[N12] In5GaSb5As in P3m1, No. 156, biaxially strained by +1.5% in the (0001) plane: volume = 33.4 Å³/atom
[r²SCAN+rVV10] Co2NiCuAl4 in Amm2: volume = 11.7 Å³/atom
[DFT-r2SCAN] AuSbSn in R-3m (remark: doubtful: it relaxed to a cell whose proportions differ from the given one's by over 8%): volume = 27.1 Å³/atom
[rVV10] kawazulite (Bi2Te2Se), uniaxial strain ε = -1.5% along [1-100]: volume = 33.8 Å³/atom
[DFT-PBEsol] FrAgSnCl2F4 in C2, No. 5, biaxially strained by -0.8% in the (001) plane: volume = 25.1 Å³/atom
[r²SCAN+D3(BJ)] C14H12N2O4 in P-1, No. 2: volume = 9.2 Å³/atom [expt.: volume 9.58 Å³/atom (150 K, diffraction)]
[DFT-PBEsol] intermetallic RuBi2 in C2/m, No. 12: volume = 24.7 Å³/atom
[rev-vdW-DF2] zirconium telluride ZrTe2 in R-3m, No. 166: volume = 31.1 Å³/atom
[DFT-PBEsol] intermetallic Zr3Ti2VCu2 in C2, No. 5: volume = 16.7 Å³/atom
[PET-MAD-S 1.6 (machine-learned potential)] Ir2AgCu3Al2 in R3m: volume = 13.3 Å³/atom
[PET-OMat-S (machine-learned potential)] hafnium silicide HfSi in Cmmm, No. 65: volume = 17.8 Å³/atom [expt.: HfSi (Pnma): volume 16.97 Å³/atom (diffraction)]
[DFT-PBEsol] intermetallic Pd2Al in I4/mcm, No. 140: volume = 14.6 Å³/atom